Calculated properties

CdRu2Ba (space group R-3m) was studied in WC, where its calculated energy gap equals 0.00 eV.
Within HSE06, ZrTi2Sr3O9 (space group P-3m1) (-1.2% (0001) biaxial strain) is found to have a calculated energy gap of 3.73 eV.
Within DSH, potassium tantalate (KTaO3) (space group Cmmm) is found to have a calculated energy gap of 4.48 eV. In the lab, KTaO3 (Pm-3m) shows a band gap of 3.5 eV (powder, diffuse reflectance).
Within HSE12s, ZrV3S5Te3 (space group P3m1) is found to have a calculated energy gap of 0.00 eV.
SbGaSO6 (space group P312) was studied in r2SCAN0, where its calculated energy gap equals 3.57 eV.
AlB3N4 (space group Cm) (uniaxial strain ∥ [100]: +1.6%) was studied in HSE06, where its calculated energy gap equals 3.91 eV.
Within HSE06, In3Ga5P2As6 (space group R3m) (+1.6% biaxial strain in the (0001) plane, other dimensions held) is found to have a calculated energy gap of 0.52 eV.
Within r2SCAN+rVV10+SOC, HfRePtSe6 (space group P3m1) is found to have a calculated energy gap of 0.00 eV.
Within HSE06, Na4Fr4TeSe3 (space group I4mm) is found to have a calculated energy gap of 2.46 eV.
Within r²SCAN, K4SeSO6 (space group P3m1) is found to have a calculated energy gap of 4.77 eV.
Zn3Si5 (space group R-3m) (on the lattice of Zn3Ga5) was studied in r²SCAN, where its calculated energy gap equals 0.00 eV.
Within revTPSS, Ir2TiCaGe (space group I-4m2) is found to have a calculated energy gap of 0.00 eV.
Within LAK, CsHI2 (space group C2/c) is found to have a calculated energy gap of 4.19 eV.
Within LDA, NbZrN2 (space group P4/mmm) (shear strain of +3.38% between the [110] and [001] directions) is found to have a calculated energy gap of 0.00 eV.
HgCdS2 (space group R3m) was studied in r²SCAN, where its calculated energy gap equals 0.44 eV.
Rh2RuHfB (space group P4/mmm) was studied in LDA+SOC, where its calculated energy gap equals 0.00 eV.
Within HSE06+D3(BJ), Si2TiS3Se3 (space group P3m1) is found to have a calculated energy gap of 0.00 eV.
Mg4Hg2SeTe5 (space group P3m1) was studied in WC, where its calculated energy gap equals 0.22 eV.
Within B3LYP+SOC, HgMg3Se3Te (space group P3m1) (+1.2% biaxial strain in the (11-20) plane) is found to have a calculated energy gap of 1.12 eV.
Within HSE06, Cd4Sr (space group I4/mmm) is found to have a calculated energy gap of 0.00 eV.
Within HSE06, GaIrRuCa2Si (space group Pmm2) (shear strain of +4.5% between the [010] and [100] directions) is found to have a calculated energy gap of 0.00 eV.
Zn2SeTe (space group P3m1) was studied in LDA, where its calculated energy gap equals 0.36 eV. In experiments on ZnSe0.5Te0.5 (alloy, F-43m), the band gap is 2.12 eV.
Within r²SCAN, AlGa2In2P5 (space group Imm2) is found to have a calculated energy gap of 1.87 eV.
Within HSE06, VB2 (space group R-3m) (-0.8% uniaxial strain along [0001]) is found to have a calculated energy gap of 0.00 eV. Measurements on unstrained VB2 (phase not stated) find a band gap of 0 eV (metallic, no gap).
Mo5Ta2Nb (space group I4/mmm) was studied in WC, where its calculated energy gap equals 0.00 eV.
KBrF2 (space group C2/m) was studied in LDA, where its calculated energy gap equals 2.59 eV.
Within HSE12s, La5SbP4 (space group Immm) is found to have a calculated energy gap of 0.00 eV.
Within r²SCAN, Ru2ScGeP (space group I4mm) is found to have a calculated energy gap of 0.00 eV.
Within GW (G0W0 from r2SCAN), Ca2LiPSe (space group P4/mmm) (-1.5% (001) biaxial strain) is found to have a calculated energy gap of 2.59 eV.
MoRe2S3Se2Te (space group Cm) was studied in GW (G0W0 from r2SCAN), where its calculated energy gap equals 0.43 eV.
Within PBEsol, AlGa5InP7 (space group R3m) is found to have a calculated energy gap of 1.15 eV.
Within PBE0, InAl3N4 (space group P-43m) is found to have a calculated energy gap of 4.47 eV.